Computed values

MgZn2O3 (Cm)
functional: DFT-LDA
formation energy: -2.26 eV/atom

orthorhombic ordered Sn<sub>0.5</sub>Si<sub>0.5</sub>O<sub>2</sub> (Cmmm), Bi<sub>Sn</sub>, +1% biaxial strain in the (001) plane ({001} in the parent tetragonal cell), 1/4 doping
functional: B3LYP
remark: doubtful
net spin moment of the cell: 0.000 μB
largest spin moment on one atom: 0.000 μB

PtAu (P4/mmm)
functional: DFT (PBEsol)
shear modulus (Hill average): 42.58 GPa
Young's modulus (Hill average): 120.3 GPa
energy of mixing from Pt and Au in the Fm-3m structure: 84.23 meV/atom
Poisson's ratio (Hill average): 0.413
longitudinal speed of sound in a polycrystal: 3.745 km/s
transverse speed of sound in a polycrystal: 1.442 km/s

CuPt-ordered In<sub>0.5</sub>Al<sub>0.5</sub>P, (11-20)-oriented surface, film thickness 10.0 Å
functional: r2SCAN meta-GGA
electron affinity: 4.34 eV

cinnabar-type cadmium telluride (P3<sub>2</sub>21)
functional: Stillinger-Weber (force field)
volume: 32.1 Å³/atom
measured: CdTe (F-43m): volume 34.01 Å³/atom (diffraction)

tetragonal Na<sub>4</sub>IrO<sub>4</sub> (I4/m), (001)-oriented surface, film thickness 4.7 Å
functional: DFT (PBE)
theoretical band gap: 0.00 eV

BaSeTe (Cc), Cl substituting for Te, 25% Cl
functional: SCAN
theoretical gap between filled and empty levels: 0.000 eV

hexagonal ordered Hf<sub>0.25</sub>Zr<sub>0.75</sub>N (P-6m2)
functional: DFT (PBEsol)
volume: 11.7 Å³/atom

Ge2SeS3 (C2)
functional: DFT (PBE)
remark: doubtful
hole mass (harmonic mean over directions): 0.560 m_e

rhombohedral ordered Sc<sub>0.5</sub>Al<sub>0.5</sub>N (R-3m), (10-10)-oriented surface, film thickness 3.5 Å
functional: HSE06 hybrid DFT
ionization energy: 4.73 eV

trigonal Hf<sub>3</sub>ZrP<sub>4</sub>I<sub>4</sub> (P3m1)
functional: MACE-MPA-0+D3(BJ) (machine-learned potential)
bulk modulus: 29 GPa

cubic lutetium dihydride, C<sub>i</sub>[0], 24 atoms/cell
functional: r²SCAN+rVV10
density of states within about 0.4 eV of the Fermi level: 0.119 states/eV per atom

tetragonal ordered Mg<sub>0.2</sub>Cd<sub>0.8</sub>Se (I-4m2)
functional: MACE-MPA-0 (machine-learned potential)
formation energy: -0.76 eV/atom

tetragonal ordered Mg<sub>2</sub>Si<sub>0.5</sub>Ge<sub>0.5</sub> (P4/mmm)
functional: WC
theoretical band gap: 0.25 eV

cubic KBi<sub>2</sub> (Fd-3m), V<sub>Bi</sub>[0], supercell of 24 atoms, under bismuth-rich conditions
functional: DFT (PBEsol)
remark: doubtful: it includes the strain energy of another functional's geometry
formation energy: 1.10 eV

Ruddlesden–Popper Sr3Ti2O7 (I4/mmm), Ca substituting for Sr (12-fold site), 1 in 12
functional: SevenNet-0 (machine-learned potential)
substitution energy: 0.31 eV

monoclinic ordered Hf<sub>0.5</sub>Zr<sub>0.5</sub>S<sub>2</sub> (C2/m), two-dimensional (2D) nanosheet, number of layers: 2
functional: r²SCAN+D3(BJ)
mean distance to the nearest neighbour: 2.545 Å
height between the outermost atoms: 8.765 Å
mean spacing of the layers: 5.883 Å

HgTe (F-43m), (110) surface, 11.8 Å film
functional: DFT (PBE)
mean distance to the nearest neighbour: 2.830 Å
distance between the film's outermost nuclei: 9.807 Å
shortest distance between two atoms: 2.806 Å

monoclinic ordered W<sub>0.25</sub>Mo<sub>0.75</sub>Te<sub>2</sub> (Pm)
functional: PBE+D3(BJ)
formation energy: -0.22 eV/atom

rhombohedral ScSbSeTe<sub>2</sub> (R3m), two-dimensional (2D) nanosheet, number of layers: 2
functional: PBE+D3(BJ)
mean distance to the nearest neighbour: 2.880 Å
height between the outermost atoms: 16.77 Å
mean spacing of the layers: 9.871 Å

PbHgTe2 (R3m), sheet, 2 layers
functional: optB86b-vdW
theoretical band gap: 0.31 eV

rhombohedral CdZnSeTe (R3m), (11-20)-oriented surface, film thickness 6.6 Å
functional: DFT (PBE)
ionization energy: 5.46 eV

monoclinic ordered Ga<sub>0.4</sub>Al<sub>0.6</sub>As (Cm), (11-20)-oriented surface, film thickness 8.0 Å
functional: SCAN
electron affinity: 4.09 eV

trigonal Al<sub>3</sub>InN<sub>2</sub>As<sub>2</sub> (P3m1)
functional: LAK
remark: doubtful: it includes the strain energy of another functional's geometry
energy of mixing from Al2NAs and In2NAs in the P3m1 structure: -34.45 meV/atom

tetragonal B<sub>2</sub>Te<sub>5</sub> (I4/m), (100)-oriented surface, film thickness 3.8 Å
functional: PET-OMAD-S+D3(BJ) (machine-learned potential)
remark: doubtful: the cell's symmetry or starting geometry may have kept it from a lower structure
surface energy: 0.59 J/m2

BaCl2 (P-62m), (10-10) surface, 20.7 Å film
functional: PBE0@PBE
ionization energy: 8.22 eV

TaNbN (P4/nmm), (100) surface, 4.7 Å film
functional: DFT (PBEsol)
surface energy: 2.74 J/m2

In2Al2P3As (Cm), neutral In vacancy (site 2 of 2), under +0.5% of biaxial strain in the (001) plane (on the ordered crystal's own axes), 48-atom cell
functional: DFT (PBEsol)
remark: doubtful: the moment doesn't fit the electron count, so bands are partly filled on this k-mesh
net spin moment of the cell: 1.497 μB
largest spin moment on one atom: 0.269 μB

rhombohedral gallium(II) sulfide (R-3m)
functional: HSE06@PBE
theoretical band gap: 2.39 eV
measured: GaS (3-layer polytype, R-3m): band gap 2.55 eV (film, room-temperature photoluminescence)

rhombohedral ScAl<sub>2</sub>BiO<sub>6</sub> (R3)
functional: MACE-MPA-0 (machine-learned potential)
elastic constant C44: 77.73 GPa
highest zone-centre vibration of the computed cell: 704.8 cm⁻¹
energy of mixing from Sc3BiO6 and Al3BiO6 in the R3 structure: -29.97 meV/atom
Poisson's ratio (Hill average): 0.257
longitudinal speed of sound in a polycrystal: 6.511 km/s
transverse speed of sound in a polycrystal: 3.723 km/s

baddeleyite-type NbNO (P2<sub>1</sub>/c)
functional: PBE0@PBE
theoretical band gap: 3.72 eV
measured: NbNO (P21/c): optical gap 2.1 eV (at an unstated temperature, on a film)

rhombohedral indium monoselenide (R3m)
functional: PBE+D3(BJ)
mean electron effective mass: 0.07 m_e
measured: electron mass 0.081 m_e (layered, along c, cyclotron resonance)